First-principles data

formula	symmetry	experiment	method	remark	average volume per atom [Å^3/atom]
Ge2Sc	Cmcm	-	PET-OMat-S (machine-learned potential)	-	19
Li6Zn5Sn	Immm	-	SG4	-	15
ordered GaSb0.5P0.5	Pmc21	-	DFT-r2SCAN	-	24
Cr4V5Zn	P4/mmm	-	r2SCAN+rVV10	-	12
AsBaBiMg2	Cm	-	GAM	-	33
cubic AlP	-	-	SOGGA11	-	20
AsLi2S4Tl	I-42m	-	SevenNet-0 (machine-learned potential)	doubtful: it relaxed to a cell whose proportions differ from the given one's by over 8%	23
NbO9Sr3TaZn	P3m1	-	DFT-r2SCAN	-	13
Ag3Al2Co2	P-1	-	DFT-PBEsol	-	14
Ag3Al4	R-3m	-	DFT-r2SCAN	-	16
ordered Ba3Mo0.5W1.5O9	R3	-	DFT-r2SCAN	-	15
Cu2Sc2Sn	P4/mbm	-	PET-MAD-S 1.6 (machine-learned potential)	-	18
Rb2TeO2F4	C2/m	-	r2SCAN+D4	-	17
CoFePt2	Pmmm	-	EAM (force field)	-	13
Ag8Au2In	C2/m	-	SevenNet-0 (machine-learned potential)	-	18
Hf3Si2	P4/mbm	-	DFT-PBEsol	-	18
AsCuIn2Te2	I-4m2	-	DFT-PBEsol	-	29
CGe5Si4Sn2	R3	-	PET-OMat-S (machine-learned potential)	-	22
Mn2Fe10CoNi	Amm2	-	MEAM (force field)	-	12
F6FeY	C2/m	-	SevenNet-0 (machine-learned potential)	-	15
BaBiGa	P3m1	-	DFT-PBEsol	-	33
HfO4W	I41md	-	DFT-PBEsol	-	12
AlMo4W	P-1	-	DFT-HSE06	-	15
Ca2Ag	I4/mmm	-	MACE-MPA-0 (machine-learned potential)	-	31
MgNbCo2	Fm-3m	-	r2SCAN+rVV10	-	14
Mo2V7W2	C2/m	-	PET-OMAD-S (machine-learned potential)	-	14
Cu2Pd3	C2/m	-	HISS	-	14
Mg6SSe5	P31m	-	SevenNet-0 (machine-learned potential)	-	26
Ti3AlC	Pm-3m	-	MACE-MPA-0 (machine-learned potential)	-	14
alpha-Li2O	-	volume 8.22 Å³/atom (diffraction)	DFT-r2SCAN	-	8
O8Ti3V	Immm	-	DFT-PBEsol	-	10
MoPt3Cu2	P4/mmm	-	SevenNet-0 (machine-learned potential)	-	14